Calculated properties

* CFeIrMgRu (Pmmm, #47): DFT-HSE06 (remark: not the ground state) lowest Γ-point phonon frequency excluding acoustic modes (imaginary reported as negative) 134.5 1/cm
* Cu2FePd8 (C2/m, #12): DFT-HSE06 calculated energy gap 0.0 eV
* TaO2 (I41/a): WC reciprocal of the direction-averaged inverse hole effective mass 2.039 m0
* L12 AgCu3 (Pm-3m): DFT (LDA) atomic volume 12 Å³ per atom
* AlPbZnZr (Pmmm, #47), -2.4% biaxial strain in (001), no Poisson relaxation: DFT-r2SCAN near-Fermi-level density of states (DOS, window half-width ≈ 0.2 eV) 0.400 states/eV per atom, E_strain 14.53 meV/atom, direction-averaged in-plane stress σip (positive for tension) -5.210 GPa
* AlAuNiPd3 (P-6m2, #187), cell parameters taken from NiAuPd3In: DFT (LDA) near-Fermi-level density of states (DOS, window half-width ≈ 0.2 eV) 0.572 states/eV per atom
* Cr10W (C2/m, #12): PET-MAD-S 1.6 (machine-learned potential) atomic volume 12 Å³ per atom
* Ag3Ga2S6Tl (I-4, #82): DFT-r2SCAN ΔHf -0.5 eV per atom
* C14H10Br4FeS9 (P-1): DFT (LDA) atomic volume 14 Å³ per atom; vs observed: volume = 16.32 Å³/atom (296 K, diffraction)
* B8 beryllium selenide, pressurized to 4 GPa: HISS effective mass of electrons 0.37 m0
* ordered LaRhSi0.5Ge0.5N (Imma, #74), pressurized to 2.5 GPa: DFT-r2SCAN calculated energy gap 0.0 eV
* IrRh4 (R-3m, #166): DFT-HSE06 ΔHf 0.0 eV per atom
* KAg3CdC6N6 (P312), +1% biaxial strain in the (0001) plane: DFT-HSE06 calculated Eg (direct) 3.545 eV
* NaBaLaBr6 (P3), -0.5% biaxial strain in the (0001) plane: r²SCAN+D4 calculated energy gap 3.6 eV
* ordered Mg0.25Cd0.25Zn0.5O (Pm, #6): WC effective mass of electrons 0.17 m0
* Cd2Pb2S5Sn (I4mm, #107), biaxially strained by -0.5% in the (110) plane: PET-OMAD-S (machine-learned potential) atomic volume 23 Å³ per atom